Simulation summary

At the DFT-PBE level, Ir4Ni4Ge3Si5 (space group Pm) shows a density of states within about 0.4 eV of the Fermi level of 0.337 states/eV per atom. At the DFT-PBEsol level, CuSn4 (space group Ccce) shows a longest distance from Sn to its first shell of neighbours of 3.284 Å. At the DFT (LDA) level, Ca2AlTaO6 (space group I4/m) (at a pressure of 12 GPa) shows a mean electron effective mass of 1.25 electron masses. According to DFT-PBE, a sheet of WSeS has a calculated smallest direct gap of 1.656 eV. At the DFT-PBE level, Ba2BiSbO6 (space group C2/m) shows an energy relative to the Fm-3m structure of -13.48 meV/atom. At the DFT-PBE level, Mn3Fe2Ni5 (space group P4/mmm) shows a volume of 12.1 Å³ per atom. According to DFT-PBE, Al3As2Sb (space group I-4m2) (remark: doubtful) has a lattice constant c of 17.66 Å. At the PBE+U level, Tl5CrO4 (space group Pmmn) shows a largest spin moment on one atom of 2.010 μB. According to r2SCAN+D3(BJ), NbW3S8 (space group Imm2) has a longest distance from S to its first shell of neighbours of 2.455 Å. At the WC level, a sheet of GeBiSbTe4 shows a calculated band gap of 0.27 eV. According to HSE03, Pb2ZrTiO6 (space group P4/mmm) has a calculated band gap of 2.66 eV. According to GW (G₀W₀@PBE), Ga2InP3 (space group P3m1) ((0001) in-plane biaxial strain of -1.5%) has a calculated smallest direct gap of 1.748 eV. At the r2SCAN0 level, Na2H4NiSe2O10 (space group P-1) shows a net magnetic moment of 0.11 μB per atom. According to DFT-HSE06, HfTiZr2S8 (space group C2/m) has a calculated band gap of 0.87 eV. At the MACE-MPA-0 (machine-learned potential) level, ScSr2TaO6 (space group Pmm2) shows a lowest optical phonon at the zone centre (negative if imaginary) of -56.38 cm⁻¹. At the DFT-PBEsol level, La2ScAlO6 (space group P4/mmm) shows a hole mass (harmonic mean over directions) of 0.754 m_e. At the PBE+D3(BJ) level, Ga2Se3 (space group R-3m) shows a volume of 21.2 Å³ per atom. In experiments on Ga2Se3 (Cc), the volume is 24.56 Å³/atom (diffraction). At the RPBE+D3 level, GaN ((0001) in-plane biaxial strain of +1%) shows a calculated smallest direct gap of 1.553 eV. Experiment gives unstrained GaN (wurtzite, P63mc) a band gap of 3.39 eV (298 K). At the HSE06@PBE level, GaAlPSb (space group R3m) shows a calculated band gap of 0.89 eV. At the PBE+D3(BJ) level, As2Te2S (space group R3m) shows a volume of 24.1 Å³ per atom. According to PBE+D3(BJ), TaReS2Te2 (space group P3m1) ((0001) in-plane biaxial strain of +1.5%) has a calculated band gap of 0.00 eV. At the MACE-MPA-0 (machine-learned potential) level, TiMoC (space group R3m) shows a volume of 12.5 Å³ per atom. According to PET-OMat-S (machine-learned potential), CoNi3B2 (space group Fmm2) ([001] axis strained uniaxially by -2%) has an energy relative to the unstrained cell of 3.907 meV/atom and a uniaxial stress, positive in tension of -7.255 GPa. According to PET-OMAD-S+D3(BJ) (machine-learned potential), NaLiSe2 (space group P3m1) has a volume of 20.5 Å³ per atom. According to PET-OMat-S (machine-learned potential), Ni6AuHg (space group P-6m2) (+2.25% biaxial strain in the (11-20) plane, other dimensions held) has an energy relative to the unstrained cell of 14.24 meV/atom and a mean in-plane stress, positive in tension of 7.443 GPa. At the MACE-MPA-0 (machine-learned potential) level, K2BiNbO6 (space group Pmm2) (remark: without LO-TO splitting) shows a highest zone-center phonon frequency of 666 cm⁻¹. According to DFT-PBEsol, AlN has a density of 3.253 g/cm³, a mean distance to the nearest neighbour of 1.891 Å, a lattice constant a of 3.114 Å, a lattice constant c of 4.984 Å and a mean distance from the N site to its 4 nearest neighbours of 1.894 Å. Measurements on it find a density of 3.28 g/cm³ (hexagonal) and a = 3.11, c = 4.98 Å (wurtzite, 300 K). According to r2SCAN+D3(BJ), LuScAl2O6 (space group P21/c) (remark: doubtful: it includes the strain energy of another functional's geometry) has a formation energy of -3.40 eV per atom. According to MACE-MPA-0 (machine-learned potential), Ta2AsP (space group Imm2) ([010] axis strained uniaxially by -0.5%) has a volume of 16.5 Å³ per atom. According to SevenNet-0 (machine-learned potential), WMo (space group Cmme) ((001) in-plane biaxial strain of -1.5%) has a volume of 16.0 Å³ per atom. At the revPBE level, a sheet of NbS2 shows a density of states within about 0.4 eV of the Fermi level of 0.516 states/eV per atom. According to PBEsol+D3, Bi3SbSeTe5 (space group Cm) (remark: doubtful: it includes the strain energy of another functional's geometry) has a formation energy of -0.20 eV per atom.